Simulation summary

A two-dimensional structure of CdSnI4 was studied in DFT (PBE), where its electron affinity equals 3.9 eV.
GaAlN2 [P3m1] (-1.5% uniaxial strain along [1-100]) was studied in LAK, where its calculated direct gap Eg,dir equals 3.627 eV.
Measurements on AgCl (Fm-3m) find a formation enthalpy of -127.1 kJ/mol (chlorargyrite, 298.15 K). Within r2SCAN+D3(BJ), rock-salt AgCl [Fm-3m] (remark: doubtful: it includes the strain energy of another functional's geometry) is found to have an enthalpy of formation of -0.6 eV atom⁻¹.
Within DFT (PBE), Zn2Cd2SeTe3 [R3m] is found to have an enthalpy of formation of -0.5 eV atom⁻¹.
Within DFT (PBE), NaAgClBr [R3m] ((0001) biaxial strain, ε∥ = +3%, ε⊥ = 0) is found to have a wavenumber of the lowest-lying optical phonon at the Brillouin zone centre (negative if imaginary) of 30.43 cm⁻¹ and a mean clamped-ion dielectric constant of 3.553.
Within DFT (PBEsol), a two-dimensional structure of SnTaS2Te2 is found to have a N(E) within ~0.2 eV of EF of 0.334 states/eV per atom.
bulk Janus 3R-MoSSe was studied in MACE-MPA-0+D3(BJ) (machine-learned potential), where its wavenumber of the lowest-lying optical phonon at the Brillouin zone centre (negative if imaginary) equals 196.3 cm⁻¹.
Hf2Zr5N7 [C2/m] (38% unlike-species pairs, C2/m ordering) was studied in DFT (PBE), where its N(E) within ~0.4 eV of EF equals 0.320 states/eV per atom.
Within DFT (PBEsol), Ge3N4 [I-43d] is found to have an effective mass of electrons of 0.21 m0.
PbSnSTe [P4/mmm] (at 3 GPa) was studied in revTPSS, where its calculated Eg equals 0.0 eV.
WTi4C5 [R-3m] was studied in PW91, where its calculated Eg equals 0.0 eV.
cubic PbTiO3 [Pm-3m] was studied in HSE06 hybrid DFT, where its calculated direct gap Eg,dir equals 2.765 eV.
Within DFT (PBEsol), PtNi5 [Cmmm] (AFM stacking of FM (100) layers) (remark: doubtful: the run may have ended in a false, metastable or unconverged electronic or spin state) is found to have an average volume per atom of 11 Å³/atom.
Within r2SCAN meta-GGA, VZrCN [R3m] is found to have a D_calc of 6.555 g/cm³, a mean NN distance of 2.162 Å, a cell parameter a of 3.120 Å, a c-axis length of 15.17 Å and a mean bond length between the V site and its 6 nearest neighbours of 2.140 Å.
AlGa3B4N4P4 [P-6m2] (biaxially strained by +1% in the (0001) plane) was studied in PBE+D3(BJ) (remark: doubtful: the gap is so narrow that the bands may be inverted), where its harmonic mean of the directional hole effective masses equals 0.241 m0.
Within DFT-LDA, Cs2Ge2Cl3Br3 [Cm] (sheared by +0.75% between the [001] and [010] axes) (remark: doubtful: the gap is so narrow that the bands may be inverted) is found to have an effective mass of electrons of 0.09 m0.
When CaF2 (Fm-3m) is measured, the band gap is 12.0 eV. CaF2 [Fm-3m] was studied in r2SCAN meta-GGA, where its calculated Eg equals 7.8 eV.
BaAl2SnO6 [R32] was studied in MACE-MPA-0+D3(BJ) (machine-learned potential), where its wavenumber of the lowest-lying optical phonon at the Brillouin zone centre (negative if imaginary) equals -219.9 cm⁻¹.
Within DFT (PBE), wurtzite CdTe [P63mc] is found to have a wavenumber of the lowest-lying optical phonon at the Brillouin zone centre (negative if imaginary) of 28.21 cm⁻¹.
CuSbBr4 [P2/m] was studied in DFT-LDA, where its cell parameter a equals 6.197 Å, its b-axis lattice constant equals 3.855 Å, its c-axis length equals 6.598 Å, its D_calc equals 5.328 g/cm³, its mean NN distance equals 2.612 Å and its conventional-cell β equals 93.20 degrees.
LiAgAuSn [F-43m] was studied in r2SCAN meta-GGA, where its average volume per atom equals 18 Å³/atom.
Within DFT (PBEsol), Co2AgCu2 [C2/m] is found to have a net magnetization of 0.7 μ_B/atom.
Li6CdTl5 [P3m1] was studied in SevenNet-0 (machine-learned potential), where its wavenumber of the lowest-lying optical phonon at the Brillouin zone centre (negative if imaginary) equals 18.01 cm⁻¹.
Within rigid-ion Morse (force field), ordered Mg0.25Zn0.75O [P3m1] (uniaxial [0001] strain of +3%) is found to have an average volume per atom of 12 Å³/atom.
BiMn2SbO6 [R3] was studied in DFT (PBE), where its largest atomic spin magnetic moment equals 3.741 μB.
Within rev-vdW-DF2, Ga2B2N3P [Pmm2] is found to have an average volume per atom of 12 Å³/atom.
Within WC, a two-dimensional structure of Sc2BiSbSe4Te2 (-1% in-plane biaxial strain) (remark: doubtful) is found to have an ionization potential of 4.3 eV.
InB2N3 [Cmcm] was studied in rev-vdW-DF2, where its effective mass of electrons equals 0.39 m0.
In experiments on AlSb (F-43m), the shear modulus is 31.1 GPa (zincblende, isotropic polycrystal average), the Young's modulus is 79.4 GPa (zincblende, isotropic polycrystal average), the C11 is 89.4 GPa (300 K), the C12 is 44.27 GPa (single crystal, 300 K) and the C44 is 40.76 GPa (single crystal, 298 K). Within DFT-LDA, cubic AlSb is found to have a GH of 32.23 GPa, a Hill-averaged Young's modulus of 81.24 GPa, an elastic tensor component C11 of 86.77 GPa, an elastic tensor component C12 of 41.38 GPa and an elastic tensor component C44 of 40.77 GPa.
Within r2SCAN meta-GGA, ordered Hf0.5Ti0.5Si [P2_1/m] (biaxially strained by +1.2% in the (001) plane) is found to have a first-shell Hf bond distance (max.) of 2.818 Å and a strain component in the direction normal to (001) of -0.961 %.
In the lab, unstrained Er (P63/mmc) shows a volume of 30.64 Å³/atom (diffraction). Within MACE-MPA-0 (machine-learned potential), face-centered cubic Er (uniaxial [001] strain of -0.8%) is found to have an average volume per atom of 31 Å³/atom.
Within SCAN, CrI2 [P2_1] (biaxially strained by +4.5% in the (010) plane) is found to have a calculated Eg of 1.0 eV.